Calculated properties

Formula; Space group; Case; Functional; Remark; E_vac − E_CBM [eV]; measured
gallium telluride; -; freestanding sheet; PBE+D3(BJ); -; 3.7; -
(100)-oriented titanium dioxide-B surface; -; 11.6 Å slab; HSE06 hybrid DFT; doubtful: the cell's symmetry or starting geometry may have kept it from a lower structure; 3.9; TiO2 (phase not stated): electron affinity = 3.9 eV
lead sulfide; -; freestanding sheet; HSEsol; -; 2.6; -
(10-10)-oriented aluminum nitride surface; -; 16.1 Å slab; PBE+D3; -; 2.7; AlN (P63mc): electron affinity = 1.9 eV
(010)-oriented BAlN2 surface; #31; 15.1 Å slab; RPBE; -; 4.5; -
bismuth selenide; -; neutral Bi vacancy in a sheet, cell size N_atoms = 35; HSEsol; doubtful; 6.4; -
arsenic triselenide; #12; freestanding sheet, thickness of 4 layers; PBE+rVV10L; -; 4.5; -
In2GaSb3Te9; -; freestanding sheet; rSCAN; doubtful; 5.0; -
cubic BaF2; Fm-3m; (111) surface, 14.4 Å film; DFT (PBEsol); -; 1.1; -
orthorhombic germanium monosulfide; -; freestanding sheet, thickness of 2 layers; rev-vdW-DF2; -; 3.7; GeS (Pnma): electron affinity = 4.11 eV (photoemission ionisation energy minus band gap)
3R-ZrCl2; R3m; sheet, 5 layers; DFT-LDA; doubtful; 3.3; -
(100)-oriented β-copper aluminum oxide surface; -; 5.2 Å slab; PBEsol+U; -; 3.8; -
(11-20)-oriented Cd2SeTe surface; #160; 8.9 Å slab; DFT (PBEsol); -; 4.1; -
sinoite (disilicon dinitride oxide); -; (010) facet, 5.5 Å slab; DFT (PBE); -; 3.8; -
(11-20)-oriented Al3P2As surface; #156; 7.8 Å slab; HSE06@PBE; -; 4.1; -
ZnGeN2; R3m; (11-20) surface, 4.8 Å film; DFT-LDA; -; 5.3; -